{"compound": "Ba₂ReH₇", "space_group": "No. 8", "method": "MS-B86bl", "average volume per atom [Å^3/atom]": 15}
{"compound": "PbHg₄Se₄Te", "space_group": "No. 119", "method": "DFT-r2SCAN", "average volume per atom [Å^3/atom]": 33}
{"compound": "Li₇TaO₆", "space_group": "No. 146", "system": "-1.2% uniaxial strain along [0001]", "method": "PET-MAD-S 1.6+D3(BJ) (machine-learned potential)", "average volume per atom [Å^3/atom]": 9}
{"compound": "ordered Ga₀.₇₅Al₀.₂₅N", "space_group": "No. 8", "method": "DFT-PBEsol", "average volume per atom [Å^3/atom]": 12}
{"compound": "SrPb₃S₄", "space_group": "No. 166", "method": "DFT-PBEsol", "average volume per atom [Å^3/atom]": 26}
{"compound": "GeSi4", "space_group": "Imm2", "method": "DFT-PBEsol", "average volume per atom [Å^3/atom]": 21}
{"compound": "zinc-blende Si₀.₅Ge₀.₅", "space_group": "No. 216", "system": "+0.75% uniaxial strain along [110]", "method": "PET-OMat-S (machine-learned potential)", "average volume per atom [Å^3/atom]": 22}
{"compound": "KBiS₂", "space_group": "No. 164", "method": "DFT-PBEsol", "average volume per atom [Å^3/atom]": 27, "measured": "KBiS2 (R-3m): volume = 27.18 Å³/atom (293 K, diffraction)"}
{"compound": "RuPdAlGa", "space_group": "Pmmm", "method": "TPSS", "average volume per atom [Å^3/atom]": 14}
{"compound": "MgRuAs", "space_group": "No. 129", "method": "r2SCAN+SOC", "average volume per atom [Å^3/atom]": 17}
{"compound": "In₃BAsSb₃", "space_group": "No. 160", "method": "DFT-r2SCAN", "average volume per atom [Å^3/atom]": 29}
{"compound": "Cd₅MgSe₃Te₃", "space_group": "No. 156", "method": "r2SCAN+D4", "average volume per atom [Å^3/atom]": 31}
{"compound": "PbGe₃", "space_group": "No. 122", "method": "SCAN", "average volume per atom [Å^3/atom]": 27}
{"compound": "CaAg₂SiS₃Se", "space_group": "No. 1", "method": "DFT-HSE06", "average volume per atom [Å^3/atom]": 23}
{"compound": "HfPd₆Zn", "space_group": "No. 123", "method": "mBEEF", "average volume per atom [Å^3/atom]": 15}
{"compound": "ZrNbRu", "space_group": "No. 107", "method": "HISS", "average volume per atom [Å^3/atom]": 17}